First-principles data

Task: estimate the Stillinger-Weber (force field) result for CdHg5S4Te2 [P3m1].
Answer: c44 18.72 GPa, isotropic Poisson ratio (VRH) 0.343, aggregate compressional wave velocity V_P 3.274 km/s, speed of sound (shear waves, polycrystal) 1.601 km/s and Debye temperature (elastic) 177.3 K

Q: What does LDA give for 4H-Ag (+2.4% [11-20] uniaxial strain, lateral dimensions fixed) (remark: without LO-TO splitting)?
A: The highest-frequency Γ mode without LO–TO splitting is 202 cm^-1.

Task: estimate the PBEsol result for AlLa [Pm-3m, #221] (lattice parameters set to YAl values).
Answer: near-Fermi-level density of states (DOS, window half-width ≈ 0.2 eV) 0.492 states/eV per atom and average electron speed at the Fermi level 4.148 10⁵ m/s

Task: estimate the PBEsol result for Cl2FTb [C2/c, #15].
Answer: enthalpy of formation -2.89 eV per atom

Task: estimate the PET-MAD-S 1.6 (machine-learned potential) result for C3V4 [Cmmm, #65].
Answer: G_H 151.0 GPa, isotropic Young's modulus in the Voigt–Reuss–Hill (VRH) scheme 372.3 GPa, isotropic Poisson ratio (VRH) 0.233, aggregate compressional wave velocity V_P 8.660 km/s, speed of sound (shear waves, polycrystal) 5.112 km/s and Debye temperature (elastic) 786.9 K

Q: What does r2SCAN give for BF4Li [Cmcm, #63]?
A: The volume is 10.3 Å3/atom.
As measured, BF4Li (P3121) has a volume of 12.67 Å³/atom (200 K, diffraction).

Task: estimate the PET-OMAD-S (machine-learned potential) result for GePb2Te3 [P-3m1] (at 2 GPa).
Answer: lowest optical phonon frequency at Γ (imaginary shown as negative) 49.43 cm^-1

Task: estimate the PBEsol result for BaO3Sb [R-3, #148] ((11-20) plane strained biaxially by -0.75%) (remark: without LO-TO splitting).
Answer: highest-frequency Γ mode without LO–TO splitting 573 cm^-1
Experiment gives unstrained BaO3Sb (breathing-distorted cubic perovskite, Fm-3m) a highest zone-centre phonon of 672 cm⁻¹ (powder, Raman scattering).

Task: estimate the PBE0-1/3 result for monoclinic HfO2 [P21/c] (+2.25% shear strain between [001] and [010]).
Answer: calculated band gap E_g 7.19 eV
Experiment gives unstrained HfO2 (monoclinic, P21/c) a band gap of 5.7 eV.

Task: estimate the PBEsol result for FrKBrCl [P2/m].
Answer: static ε_r 6.6

Task: estimate the SevenNet-l3i5 (machine-learned potential) result for BiLu2Te [R-3m, #166].
Answer: enthalpy of formation -0.94 eV per atom

Task: estimate the r2SCAN result for Ag2HgO4Si [Pmn21, #31] (remark: doubtful: the gap is so narrow that the bands may be inverted).
Answer: directionally averaged hole effective mass (harmonic mean) 2.989 mₑ

Task: estimate the LDA result for MoTa2 [P4/nmm, #129].
Answer: near-Fermi-level density of states (DOS, window half-width ≈ 0.2 eV) 0.850 states/eV per atom

Task: estimate the LDA result for AlRbTe2 [I4/mcm, #140].
Answer: calculated min. direct gap 1.820 eV

Task: estimate the HSE06 result for hcp Fe [P63/mmc, #194] (shear strain of +0.75% between the [0001] and [1-100] directions).
Answer: near-Fermi-level density of states (DOS, window half-width ≈ 0.2 eV) 0.791 states/eV per atom, average electron speed at the Fermi level 5.399 10⁵ m/s, elastic strain energy 0.347 meV/atom and shearing stress (τ) 1.536 GPa

Task: estimate the EAM (force field) result for CoNi8Pd3 [C2/m, #12].
Answer: G_H 59.09 GPa, isotropic Young's modulus in the Voigt–Reuss–Hill (VRH) scheme 157.4 GPa, maximum phonon frequency at Γ (simulation cell) 287.1 cm^-1, ΔH_mix relative to CoNi2 (I4/mmm) and PdNi2 (I4/mmm) 8.946 meV/atom, isotropic Poisson ratio (VRH) 0.332 and aggregate compressional wave velocity V_P 4.907 km/s